Computed values

tetragonal CaO2STi (P4/mmm) | LDA | formation energy: -2.74 eV/atom
orthorhombic Cu3CoNi2P3 (copper cobalt nickel phosphide) (Amm2) | PBEsol (remark: doubtful: it includes the strain energy of another functional's geometry) | formation energy: -0.31 eV/atom
orthorhombic AlB3N2Sb2 (Pmm2) | rev-vdW-DF2 | volume: 15.0 Å³/atom
cubic Bi2RuAlO6 (bismuth ruthenium aluminum oxide) (Fm-3m), at a pressure of 4 GPa | PBE | density of states within about 0.2 eV of the Fermi level: 0.433 states/eV per atom | spin polarisation near the Fermi level: -16.45 %
orthorhombic CoNiGe2 (cobalt nickel germanide) (Pmc21) | PET-OMat-S (machine-learned potential) | formation energy: -0.26 eV/atom
Ti2MoWCN (Imm2), +0.5% biaxial strain in the (001) plane | optB88-vdW | volume: 12.7 Å³/atom
PbHCl (P63/mmc) | PW91 (remark: doubtful) | density of states within about 0.2 eV of the Fermi level: 0.087 states/eV per atom
tetragonal Ca2TiRuO6 (calcium titanium ruthenium oxide) (P4/mmm) | PBE (remark: doubtful) | largest spin moment on one atom: 0.312 μB
monoclinic Hg6SeTe5 (P2/m) | PBEsol | formation energy: -0.07 eV/atom
Na3AuI4 (R-3m) | PBE | calculated band gap: 1.43 eV
ReSSe, sheet, on the lattice of WSSe | r²SCAN | density of states within about 0.2 eV of the Fermi level: 1.302 states/eV per atom
SnPb3S4 (Cmmm), at 6 GPa | PBEsol | lowest optical phonon at the zone centre (negative if imaginary): 41.56 cm⁻¹
orthorhombic HfZr3S8 (hafnium zirconium sulfide) (Amm2) | rSCAN | hole mass (harmonic mean over directions): 0.424 m_e
trigonal IPZn2 (P3m1) | LDA | calculated smallest direct gap: 0.624 eV
monoclinic In2GaP3 (indium gallium phosphide) (Cm), (001)-plane biaxial strain: -0.5% | GLLB-SC | calculated band gap: 1.78 eV
trigonal Cs2AgGaCl6 (cesium silver gallium chloride) (P-3m1), +2.4% strain along the [0001] axis, no transverse cell relaxation | SCAN | mean electron effective mass: 0.79 m_e
monoclinic HfN4O4SnW2 (Cm) | PW91 | calculated smallest direct gap: 1.730 eV
trigonal BiGaSe2Te (P3m1), at a pressure of 1.5 GPa | LDA | calculated band gap: 0.00 eV
cubic CsPbBr3 (Pm-3m) | PBE | hole mass (harmonic mean over directions): 0.181 m_e; vs experiment: CsPbBr3 (Pnma): hole mass = 0.24 m_e (single crystal, angle-resolved photoelectron spectroscopy)
rhombohedral In2Ga2AlN5 (indium gallium aluminum nitride) (R3m), +3% strain along the [11-20] axis, no transverse cell relaxation | LDA | hole mass (harmonic mean over directions): 0.734 m_e | energy relative to the unstrained cell: 10.79 meV/atom | uniaxial stress, positive in tension: 11.11 GPa
hexagonal Co3Ge2SiZr3 (P-6), fixed Ti3Co3Ge2Si cell | PBEsol | mean distance to the nearest neighbour: 2.413 Å | mean distance from the Zr site to its 15 nearest neighbours: 2.833 Å
trigonal Cd2STe (P3m1) | PBE | lattice constant a: 4.438 Å | lattice constant c: 7.286 Å | density: 5.137 g/cm³ | mean distance to the nearest neighbour: 2.648 Å
orthorhombic CaCuOS (Cmcm) | MACE-MPA-0 (machine-learned potential) (remark: doubtful: it relaxed to a cell whose proportions differ from the given one's by over 8%) | volume: 15.7 Å³/atom
cubic PbHfO3 (Pm-3m) | PBEsol | volume: 14.0 Å³/atom; vs experiment: PbHfO3 (Pbam): volume = 14.10 Å³/atom (100 K, diffraction)
tetragonal titanium dioxide (I-42d), fixed SnO2 cell | PBEsol | lowest optical phonon at the zone centre (negative if imaginary): 35.84 cm⁻¹ | mean electronic relative permittivity: 3.304 | long-wavelength refractive index (mean over directions): 1.818; vs experiment: unstrained TiO2 (P42/mnm): electronic permittivity = 6.34 (average over crystal directions); unstrained TiO2 (phase not stated): refractive index = 2.9 (at 488 nm, 298 K)
tetragonal Mn-Fe-Pt compound MnFePt6 (P4/mmm), (100)-plane biaxial strain: +1.6% | SCAN | calculated band gap: 0.00 eV
cubic Ag4Br3Cl (Pm-3m) | PBEsol+D3 | volume: 21.5 Å³/atom
hexagonal Nb3Al3C5 (niobium aluminum carbide) (P63/mmc) | rev-vdW-DF2 | calculated band gap: 0.00 eV
GdInPb (P63/mmc), on the lattice of GdAgPb | PBE | net magnetic moment: 2.32 μB/atom
Co7Mo6 μ phase, (0001)-plane biaxial strain: +1.6% | PBEsol | lattice constant a: 4.763 Å | lattice constant c: 24.89 Å | density: 10.07 g/cm³ | mean distance to the nearest neighbour: 2.450 Å | shortest distance from Mo to its first shell of neighbours: 2.471 Å | longest distance from Mo to its first shell of neighbours: 3.021 Å; vs experiment: unstrained Co7Mo6 (D8_5, R-3m): a = 4.761, c = 25.58 Å
rhombohedral VW2N3 (vanadium tungsten nitride) (R32), 42% unlike-species pairs, R32 ordering | PBE | density of states within about 0.4 eV of the Fermi level: 0.478 states/eV per atom
monoclinic GeO8Si2Sn (C2) | PBE | hole mass (harmonic mean over directions): 3.498 m_e